Calculated properties

Compound & Symmetry & System & Functional & Result & measured \\
\hline
Pb$_2$BrCl$_3$ & Pmc2$_1$ & - & r2SCAN+rVV10 & E$_{form}$ -1.33 eV/atom & - \\
Co2PO4 & I-42d & - & r2SCAN & maximum local magnetic moment 2.22 Bohr magnetons; μ$_{0M}$ 0.75 T & - \\
V3O2N & P4/mmm & - & PBE & D$_{calc}$ 5.48 g/cc; energy above the lowest-energy combination of other phases 154 meV per atom; atomisation energy per atom 6.18 eV/atom; N(E$_F$) 0.24 per eV per atom & - \\
BaPtSi & P$\bar{6}$m2 & - & r2SCAN & magnetic moment per atom 0.00 Bohr magnetons per atom & - \\
Cs$_2$Pb$_2$(CO$_3$)$_2$(O$_2$) & C2/m & - & r2SCAN & magnetic moment per atom 0.00 Bohr magnetons per atom & - \\
CuScW$_2$O$_8$ & C2/m & - & r2SCAN & average volume per atom 24.5 A^3/atom & - \\
Sc3US4 & R-3m & - & r2SCAN+rVV10 & D$_{calc}$ 5.65 g/cc; energy above the lowest-energy combination of other phases 17 meV per atom; atomisation energy per atom 5.91 eV/atom; N(E$_F$) 0.75 per eV per atom & - \\
FeNbO$_4$ & I4$_1$md & - & r2SCAN+U & D$_{calc}$ 5.28 g/cc & - \\
BaNiF$_4$ & Cmc2$_1$ & - & r2SCAN+rVV10 & magnetic moment per atom 0.00 Bohr magnetons per atom & - \\
CsLiHg$_2$Br$_6$ & P$\bar{1}$ & - & r2SCAN & optical dielectric constant calculated with r2SCAN 3.87 & - \\
Be2PtS3 & P-4m2 & - & r2SCAN & magnetic moment per atom 0.00 Bohr magnetons per atom & - \\
cubic PbMn$_7$O$_{12}$ & - & - & r2SCAN & maximum local magnetic moment 3.36 Bohr magnetons; μ$_{0M}$ 1.54 T; absolute spin polarisation at the Fermi level 100 %; FM stabilisation energy against the most favourable competing order 44.3 meV per magnetic atom & PbMn7O12 (R-3): ordered moment = 3.64 μB (for Mn, the largest of three sites' main Fourier components, at 1.5 K, by neutron diffraction, on a powder) \\
Zr$_4$BeC$_4$ & P3m1 & - & r2SCAN & modulus of rigidity 174 GPa; Young's modulus 413 GPa & - \\
PbFCl-type CaHCl & P4/nmm & - & AFQMC on cohesion (with the RPA's size correction) & E$_{coh}$ (AFQMC) 3.59 eV/atom; relative correlation contribution to the cohesive energy 24 % & - \\
Cs2Na2TeSe & P4mm & - & r2SCAN & theoretical E$_{gap}$ 2.57 eV & - \\
Li3OsO4 & Fdd2 & - & r2SCAN & max. AM spin splitting 0.46 eV; mean altermagnetic spin-splitting energy ⟨ΔE⟩ 0.105 eV; energy gain of the most stable altermagnetic configuration over the lowest non-altermagnetic one 46.7 meV per magnetic atom & - \\
CoO & P6$_3$/mmc & - & r2SCAN+U & magnetic moment per atom 0.00 Bohr magnetons per atom & - \\
LaOsSi & P4/nmm & - & r2SCAN & bulk modulus K 72 GPa & - \\
LaZn$_3$ & Cmcm & - & PBE & average volume per atom 20.6 A^3/atom & - \\
KNi$_4$Te$_2$Se$_2$ & I4/mmm & - & r2SCAN & D$_{calc}$ 6.12 g/cc; energy above the lowest-energy combination of other phases 30 meV per atom; atomisation energy per atom 3.66 eV/atom; N(E$_F$) 0.56 per eV per atom & - \\
ScRuZn$_2$ & Fm$\bar{3}$m & - & r2SCAN & E$_{form}$ -0.27 eV/atom & - \\
β-MgPd$_3$ & Pm$\bar{3}$m & compare: elements & LDA & DFT-LDA atomic volume 14.42 A^3/atom; LDA-calculated formation enthalpy ΔH$_f$ at 0 K -0.479 eV/atom & - \\
KCuSe & Cmcm & - & r2SCAN+rVV10 & average volume per atom 26.7 A^3/atom & KCuSe (P63/mmc): volume = 24.06 Å³/atom (diffraction) \\
FeAl3O6 & R3 & - & HSE06 & maximum local magnetic moment 3.98 Bohr magnetons; μ$_{0M}$ 0.00 T; FM stabilisation energy against the most favourable competing order 0.0 meV per magnetic atom & - \\